Computed values

PBE predicts that HfNiGe2Si2 (space group F222) has an average volume per atom of 15.8 Å3/atom.

PET-OMat-S (machine-learned potential) gives tetragonal Sn<sub>2</sub>Mn (space group #140) (uniaxial strain ε = +1% along [100]) an average volume per atom of 19.5 Å3/atom. Measurements on unstrained Sn2Mn (I4/mcm) find a volume of 19.94 Å³/atom (157 K, diffraction).

PW91 predicts that monoclinic ordered PbS<sub>0.375</sub>Se<sub>0.625</sub> (space group #12) has an average volume per atom of 29.3 Å3/atom.

PBEsol predicts that trigonal ordered K<sub>0.5</sub>Li<sub>0.5</sub>CuTe (space group #164) has an average volume per atom of 22.5 Å3/atom.

SevenNet-l3i5 (machine-learned potential) gives CaMnF4 (space group I4/mcm) (-1.2% biaxial strain in the (001) plane) an average volume per atom of 13.1 Å3/atom.

vdW-DF-cx gives trigonal ordered In<sub>0.25</sub>Ga<sub>0.75</sub>Te<sub>0.375</sub>Se<sub>0.625</sub> (space group #156) (under 1 GPa pressure) an average volume per atom of 27.6 Å3/atom.

r2SCAN+D3(BJ) predicts that monoclinic PtSnSe<sub>4</sub> (space group #10) has an average volume per atom of 23.6 Å3/atom.

PBE predicts that BaCu2O2 (space group I41/amd) (-1.5% biaxial strain in the (100) plane) has an average volume per atom of 16.8 Å3/atom. As measured, unstrained BaCu2O2 (I41/amd) has a volume of 16.48 Å³/atom (diffraction).

PBEsol predicts that rhombohedral ordered Na<sub>0.6</sub>Li<sub>0.4</sub>F (space group #166) (uniaxial strain ε = +4.5% along [0001]) has an average volume per atom of 10.9 Å3/atom.

PBEsol gives tetragonal ordered PbS<sub>0.5</sub>Se<sub>0.5</sub> (space group #123) an average volume per atom of 27.1 Å3/atom.

PBEsol gives HfMoN (space group I-4m2) an average volume per atom of 13.1 Å3/atom.

MACE-MPA-0 (machine-learned potential) gives hexagonal PdAgCo<sub>2</sub> (space group #187) (uniaxial strain ε = +1.6% along [1-100]) an average volume per atom of 14.1 Å3/atom.

PET-OMat-S (machine-learned potential) gives rhombohedral Al<sub>3</sub>Cu (space group #166) an average volume per atom of 15.0 Å3/atom.

PBE gives pyrite-type ZnS<sub>2</sub> an average volume per atom of 18.0 Å3/atom.

PBE gives In2GaAlN4 (space group Pm) an average volume per atom of 13.6 Å3/atom.

LDA gives NbMo2TaS8 (space group P-6m2) (at 1 GPa) an average volume per atom of 17.4 Å3/atom.

LDA predicts that AgSbSSe (space group R3m) has an average volume per atom of 26.1 Å3/atom.

r²SCAN predicts that tetragonal Pb<sub>3</sub>Si (space group #115) has an average volume per atom of 35.9 Å3/atom.

PBE+U predicts that monoclinic Cr<sub>4</sub>OF<sub>11</sub> (space group #5) has an average volume per atom of 12.5 Å3/atom.

GFN1-xTB (tight binding) gives orthorhombic SnSi<sub>2</sub>Ge<sub>3</sub> (space group #21) (ε<sub>biax</sub> = +1% in the (001) plane) an average volume per atom of 24.6 Å3/atom.

PBEsol predicts that tetragonal VLi<sub>2</sub>Se<sub>2</sub> (space group #115) (magnetic moments reversed on every other (001) plane) has an average volume per atom of 20.5 Å3/atom.

PBE predicts that hexagonal WO3 (space group P6/mmm) has an average volume per atom of 15.1 Å3/atom. As measured, it has a volume of 14.99 Å³/atom (diffraction).

PBEsol predicts that InBiGaAlSb4 (space group Aem2) has an average volume per atom of 33.6 Å3/atom.

PBE gives monoclinic Ag<sub>4</sub>LaCaGe<sub>4</sub> (space group #12) an average volume per atom of 21.2 Å3/atom.